Calculated properties

Task: estimate the LDA result for rhombohedral ordered Si0.25Ge0.75 (R3m) (+3% biaxial strain in the (0001) plane).
Answer: lowest optical phonon at the zone centre (negative if imaginary) 53.19 cm⁻¹

Task: estimate the PET-MAD-S 1.6 (machine-learned potential) result for ScGaAl2N4 (Pm).
Answer: lowest optical phonon at the zone centre (negative if imaginary) 169.0 cm⁻¹

Task: estimate the PBEsol result for trigonal ordered Sn0.375Ge0.25Si0.375 (P3m1) (at 1.5 GPa).
Answer: lowest optical phonon at the zone centre (negative if imaginary) 30.39 cm⁻¹

Q: What does PBEsol give for rhombohedral Hg3S2Se (R3m)?
A: The lowest optical phonon at the zone centre (negative if imaginary) is 15.83 cm⁻¹, the mean lattice thermal conductivity at 300 K is 0.812 W/(m K), the lattice thermal conductivity across the c axis at 300 K is 0.844 W/(m K), the lattice thermal conductivity along the c axis at 300 K is 0.748 W/(m K) and the mean lattice thermal conductivity at 300 K with a single isotope of each element is 0.814 W/(m K).

Q: What does r2SCAN give for orthorhombic ordered Ge0.7Si0.3 (Imm2)?
A: The lowest optical phonon at the zone centre (negative if imaginary) is 70.27 cm⁻¹.

Q: What does HSE12s give for hexagonal BaLaCu4 intermetallic (P6/mmm)?
A: The lowest optical phonon at the zone centre (negative if imaginary) is 52.68 cm⁻¹.

Task: estimate the PBEsol result for orthorhombic ordered InTe0.5S0.5 (Pmn21) (remark: doubtful: it relaxed to a cell whose proportions differ from the given one's by over 8%).
Answer: lowest optical phonon at the zone centre (negative if imaginary) 32.48 cm⁻¹, mean electronic relative permittivity 14.90 and long-wavelength refractive index (mean over directions) 3.861

Q: What does PET-OMAD-S (machine-learned potential) give for Ti2SiGe (Amm2)?
A: The lowest optical phonon at the zone centre (negative if imaginary) is 151.7 cm⁻¹.

Q: What does r2SCAN give for rhombohedral cesium rubidium tin oxide CsRbSn2O3 (R-3m) (at 6 GPa)?
A: The lowest optical phonon at the zone centre (negative if imaginary) is 78.91 cm⁻¹.

Task: estimate the LDA result for In3SbSe2 (Immm) (at 0.5 GPa).
Answer: lowest optical phonon at the zone centre (negative if imaginary) 50.96 cm⁻¹

Task: estimate the LDA result for orthorhombic lanthanum aluminum silicide La2AlSi2 (Immm).
Answer: lowest optical phonon at the zone centre (negative if imaginary) 102.6 cm⁻¹

Q: What does PET-OMat-S (machine-learned potential) give for cubic Ca2ZnGa intermetallic (Fm-3m) (on the lattice of Ca2AuGa)?
A: The lowest optical phonon at the zone centre (negative if imaginary) is 69.84 cm⁻¹.

Q: What does r2SCAN give for tetragonal Mg2NbPd3 intermetallic (P4/mmm) (+1% biaxial strain in the (100) plane)?
A: The lowest optical phonon at the zone centre (negative if imaginary) is 80.83 cm⁻¹.

Task: estimate the MACE-MPA-0 (machine-learned potential) result for rhombohedral BaB2PbO6 (R-3).
Answer: lowest optical phonon at the zone centre (negative if imaginary) 67.48 cm⁻¹

Task: estimate the HSE03 result for rhombohedral CaMgPH (R-3m) (+1% biaxial strain in the (11-20) plane).
Answer: lowest optical phonon at the zone centre (negative if imaginary) 119.0 cm⁻¹

Q: What does r2SCAN give for Li2ZnCl2Br2 (Cmmm)?
A: The lowest optical phonon at the zone centre (negative if imaginary) is 64.72 cm⁻¹, the mean electronic relative permittivity is 3.306 and the long-wavelength refractive index (mean over directions) is 1.818.

Q: What does MACE-MPA-0 (machine-learned potential) give for hexagonal Zr4SiC2Sb (P-6m2)?
A: The lowest optical phonon at the zone centre (negative if imaginary) is 77.12 cm⁻¹.

Task: estimate the r2SCAN result for cubic mercury telluride HgTe (F-43m) (+2% uniaxial strain along [111]).
Answer: lowest optical phonon at the zone centre (negative if imaginary) 97.01 cm⁻¹, mean lattice thermal conductivity at 300 K 1.240 W/(m K), lattice thermal conductivity across the c axis at 300 K 1.211 W/(m K), lattice thermal conductivity along the c axis at 300 K 1.299 W/(m K) and mean lattice thermal conductivity at 300 K with a single isotope of each element 1.242 W/(m K)
As measured, unstrained HgTe (F-43m) has a thermal conductivity of 2.1 W/(m K) (293 K) and a thermal conductivity of 2.5 W/(m K) (300 K). As measured, unstrained HgTe (zincblende, F-43m) has a thermal conductivity of 2.1 W/(m K) (polycrystal, 293 K, lattice part).

Task: estimate the r2SCAN result for rhombohedral Mg2Cd3S3Te2 (R3m).
Answer: lowest optical phonon at the zone centre (negative if imaginary) 25.44 cm⁻¹

Task: estimate the PBEsol result for tetragonal Li2CdSiSe4 (I-4) (-1.6% uniaxial strain along [100]).
Answer: lowest optical phonon at the zone centre (negative if imaginary) 51.77 cm⁻¹

Q: What does PET-OMAD-S+D3(BJ) (machine-learned potential) give for LiIO3 (P63) (+1.6% biaxial strain in the (0001) plane, other dimensions held)?
A: The lowest optical phonon at the zone centre (negative if imaginary) is 130.7 cm⁻¹.

Q: What does EAM (force field) give for orthorhombic Au3Cu5 intermetallic (Cmmm) (at 3 GPa)?
A: The lowest optical phonon at the zone centre (negative if imaginary) is 54.01 cm⁻¹.

Task: estimate the PBEsol result for Zn3PdAg (C2/c) (at 5 GPa).
Answer: lowest optical phonon at the zone centre (negative if imaginary) 52.17 cm⁻¹

Task: estimate the PBEsol result for rhombohedral hafnium gallium nitride Hf2GaN (R-3m).
Answer: lowest optical phonon at the zone centre (negative if imaginary) 103.6 cm⁻¹, resistivity from phonons at 300 K (in the basal plane) 22.02 μΩ cm, resistivity from phonons at 300 K (along c) 25.97 μΩ cm, electron-phonon coupling constant λ 0.410 and electrons' mean free path at 300 K 7.390 nm